DFT results

[PBEsol, harmonic] Pb2ZrSnO6 in R3m: minimum PBEsol ω_opt at Γ (< 0 if imaginary) = -93 cm⁻¹, PBEsol wavenumber of the highest mode at q = 0 with no LO-TO correction = 774 cm⁻¹, lowest phonon frequency at cell-doubling q-points (PBEsol, negative if imaginary) = -45 cm⁻¹, PBEsol minimum phonon frequency ω_min (negative if imaginary, otherwise set to 0) = -93 cm⁻¹, highest phonon frequency calculated with PBEsol = 774 cm⁻¹
[r2SCAN+U] monoclinic LiVSi2O6 in C2/c: ρ = 3.36 g cm⁻³, energy above the convex hull of competing phases = -14 meV atom⁻¹
[r2SCAN+U] Mn3V2O8 in Cmce: volume per atom = 12 Å3/atom; vs measured: volume = 11.96 Å³/atom (153 K, diffraction)
[r2SCAN+U] K4Mn3F11 in P4mm: calculated direct band gap = 1.83 eV
[r2SCAN+rVV10] Cs5Cd2Tl10 in Amm2: volume per atom = 38 Å3/atom
[r2SCAN+U] orthorhombic FeTiBr2F5 in Cmmm: ρ = 3.21 g cm⁻³, energy above the convex hull of competing phases = 48 meV atom⁻¹
[r2SCAN+rVV10] orthorhombic TlMgBr3 in Pnma: ΔE_f = -1.4 eV atom⁻¹
[r2SCAN meta-GGA] trigonal La9Co in P-3m1: ρ = 5.95 g cm⁻³, cohesive energy (E_coh) = 4.03 eV atom⁻¹, D(E_F) = 0.87 per eV per atom
[r2SCAN meta-GGA] monoclinic GdBi3O6 in P2/c: net magnetic moment μ = 0.0 μB per atom
[r2SCAN+U] rhombohedral CoVCl6 in R3: net magnetic moment μ = 0.0 μB per atom
[DFT (PBE)] hexagonal Lu2ScIr2Ga3 in P-6m2: ΔE_f = -0.7 eV atom⁻¹
[r2SCAN+rVV10] hexagonal germanium oxide: ΔE_f = -1.8 eV atom⁻¹; vs measured: formation enthalpy = -558.35 kJ/mol (hexagonal, 298 K)